orthorhombic V2O4H (Pmc21) by r2SCAN+U+rVV10 → average volume per atom 9.6 Å³/atom
cubic PdCoRb2F6 (Fm-3m) by r2SCAN+U → average volume per atom 15.1 Å³/atom
orthorhombic Al2CuHf4 (Cmmm) by DFT (r2SCAN) → average volume per atom 18.3 Å³/atom
cubic CrLiK2F6 (Fm-3m) by r2SCAN+U → average volume per atom 12.5 Å³/atom
cubic UScBa2O6 (Fm-3m) by DFT (PBE) → average volume per atom 15.7 Å³/atom
hexagonal Be2Fe6Nb4Y (P6/mmm) by DFT (r2SCAN) → average volume per atom 14.1 Å³/atom
LuY3W2O12 (P2/c) by r2SCANh → average volume per atom 12.2 Å³/atom
tetragonal OsIrO4 (I41md) by DFT (r2SCAN) → average volume per atom 10.6 Å³/atom
cubic Zn7N4I2 (F-43m) by DFT (PBE) → average volume per atom 18.3 Å³/atom
orthorhombic Os2NiTa (Pnma) by DFT (r2SCAN) → average volume per atom 14.0 Å³/atom
tetragonal AlReGe (P4/mmm) by DFT (r2SCAN) → average volume per atom 14.2 Å³/atom
CoMoTeO6 (P21212) by r2SCAN+rVV10 → average volume per atom 12.8 Å³/atom; vs experimental value: volume = 13.04 Å³/atom (298 K, diffraction)
KLiPbCl6 (P-31c) by r2SCAN+rVV10 → average volume per atom 27.9 Å³/atom
YSbF8 (C2/c) by DFT (PBE) → average volume per atom 18.4 Å³/atom
monoclinic sodium bismuth disulfide (NaBiS2) (C2/c) by r2SCAN+rVV10 → average volume per atom 23.4 Å³/atom
orthorhombic RhNb (Pmma) by DFT (r2SCAN) → average volume per atom 15.7 Å³/atom; vs experimental value: volume = 15.25 Å³/atom (diffraction)
cubic chromium thiobromide (CrSBr) (F-43m) by r2SCAN+rVV10 → average volume per atom 22.0 Å³/atom
KNiPd4As3 (Cmcm) by DFT (r2SCAN) → average volume per atom 17.9 Å³/atom
trigonal NbCrI6 (P-31m) by r2SCAN+rVV10 → average volume per atom 36.4 Å³/atom
orthorhombic GaFeN2F6 (Ima2) by r2SCAN+U → average volume per atom 13.5 Å³/atom
MgAu4Sn5 (Pmc21) by DFT (r2SCAN) → average volume per atom 23.5 Å³/atom
orthorhombic P2S8 (C2221) by r2SCAN+D4 → average volume per atom 25.5 Å³/atom
K2RhS2 (Immm) by DFT (r2SCAN) → average volume per atom 24.1 Å³/atom
hexagonal V3Zr2Sb (P63/mmc) by DFT (PBE) → average volume per atom 18.0 Å³/atom
rhombohedral Cr2BaRb2O8 (R-3m) by r2SCAN+rVV10 → average volume per atom 16.1 Å³/atom
tetragonal NbTaS (P4/nmm) by DFT (r2SCAN) → average volume per atom 17.3 Å³/atom
tetragonal Hg2Cl (I4/mmm) by r2SCAN+D3 → average volume per atom 27.1 Å³/atom
tetragonal FeTiAs (P4/nmm), without spin polarization by r2SCAN+rVV10 → average volume per atom 13.6 Å³/atom
tetragonal Al4MoBaGe2 (P4/mmm) by DFT (r2SCAN) → average volume per atom 20.6 Å³/atom
monoclinic MnKO2 (C2/m) by DFT (r2SCAN) → average volume per atom 13.5 Å³/atom
HgTi4TaF4 (R3m) by r2SCAN+rVV10 → average volume per atom 14.9 Å³/atom
monoclinic Cu11Cs12O12 (C2) by DFT (r2SCAN) → average volume per atom 25.9 Å³/atom